DFT results

crystal	space group	case	experimental value	theory	atomic volume [Å³/atom]
Cs4MnS4	P2/m	-	-	r2SCAN	37.0
triclinic Er1 Na1 P2 S6	P-1	-	-	r2SCAN	22.4
ScCu2Si2	I4/mmm	-	-	r2SCAN	14.5
orthorhombic O7 S1 Te2	Pmn2<sub>1</sub>	-	volume 14.33 Å³/atom (diffraction)	r2SCAN+rVV10	14.2
rhombohedral Cr1 Fe2 O6 Zn1	R3	-	-	r2SCAN+U	10.0
cubic double perovskite Ba<sub>2</sub>GdRuO<sub>6</sub>	-	-	-	r2SCAN	14.9
Eu(PF6)Br	R3m	-	-	r2SCAN+rVV10	16.3
monoclinic Cr5 Cs1 S4 Te4	C2/m	-	-	PBE	23.4
orthorhombic Cu1 La1	Pnma	-	-	r2SCAN	24.6
monoclinic Au2 Cu3 Na5 O10	C2/m	-	-	r2SCAN+rVV10	12.0
hexagonal La1 Ni3 Sn2	P6/mmm	-	-	r2SCAN	18.5
rhombohedral Cr3 Mn2 Mo1 O8	R-3m	-	-	r2SCAN+U	11.2
tetragonal B2 Co4 Hf2 Ni1 V1	P4/mbm	-	-	r2SCAN	11.5
tetragonal Ce1 Fe1 Ge3	I4mm	-	-	PBE	18.4
H3AsO4	P1	no spin	-	r2SCAN+rVV10	8.7
tetragonal Ba2 Co1 H5	I4mm	-	-	r2SCAN	15.3
cubic Hg1 I4 K2	Fd-3m	-	Hg1 I4 K2 (P31c): volume 63.02 Å³/atom (diffraction)	r2SCAN+rVV10	44.6
tetragonal Ba5 Ca1 In2 O2	I4/mmm	-	-	r2SCAN+rVV10	31.1
La3MnGaSe7	P63	-	volume 25.68 Å³/atom (293 K, diffraction)	r2SCAN	26.1
spinel MnCr<sub>2</sub>S<sub>4</sub>	-	-	volume 18.45 Å³/atom (diffraction)	r2SCAN+rVV10	18.2
tetragonal Au1 Ta2	I4/mmm	-	-	PBE	18.1
orthorhombic Er1 Ge1 Pd1	Imm2	-	-	PBE	19.4
tetragonal Br5 Li4 Rb1	I-4	-	-	r2SCAN+rVV10	28.2
güggenite (Cu<sub>2</sub>MgO<sub>3</sub>)	-	-	volume 9.94 Å³/atom (diffraction)	PBE	10.5